GGA-PBEsol run on Ga2SiO5 (Pnma, no. 62) finished: theoretical smallest direct gap = 3.023 eV
GGA-PBEsol run on ZrHf3O8 (P-42m, no. 111) finished: lowest q = 0 optical phonon frequency ν_opt (minus sign if imaginary) = 83.01 1/cm, direction-averaged optical dielectric constant = 5.251, n_∞ (orientational average) = 2.292, optical anisotropy Δn (n_e − n_o) = -0.110
HSE06@PBE run on BeTeO4 (I-4, no. 82), sheared by +3.6% between the [100] and [001] axes finished: theoretical band-gap energy = 4.70 eV
rev-vdW-DF2 run on WTaSe4 (P-6m2, no. 187) finished: E_f = -0.67 eV/atom
PET-OMat-S (machine-learned potential) run on YSc2N3 (I4/mmm, no. 139) (remark: without LO-TO splitting) finished: highest-frequency Γ mode without LO–TO splitting = 572 1/cm
PET-OMat-S (machine-learned potential) run on NiTe, two-dimensional (2D) nanosheet, in-plane ε_xx = ε_yy = +1.2% finished: E_strained − E_unstrained = 1.452 meV/atom, average in-plane stress (tensile positive) = 0.590 N/m
PET-OMat-S (machine-learned potential) run on D03 Mn3Si finished: atomic volume = 11.1 Å^3/atom; vs expt.: volume 11.67 Å³/atom (diffraction)
HSEsol run on SiSn (F-43m, no. 216), at 2 GPa finished: theoretical smallest direct gap = 1.552 eV
r²SCAN run on ZnCaO2 (R-3m, no. 166) finished: atomic volume = 11.6 Å^3/atom
PET-OMAD-S (machine-learned potential) run on Ga3InSb4 (Pmm2, no. 25) finished: incompressibility = 46 GPa
rSCAN run on cubic SnK2Cl6 (remark: doubtful: it includes the strain energy of another functional's geometry) finished: E_f = -1.69 eV/atom; vs expt.: formation enthalpy -1518 kJ/mol (single crystal, 298 K)
PET-OMAD-S+D3(BJ) (machine-learned potential) run on W4Se7S (Cm, no. 8), -3% biaxial strain parallel to (001) finished: E_strained − E_unstrained = 19.23 meV/atom, average in-plane stress (σ_xx + σ_yy)/2 (tensile > 0) = -6.089 GPa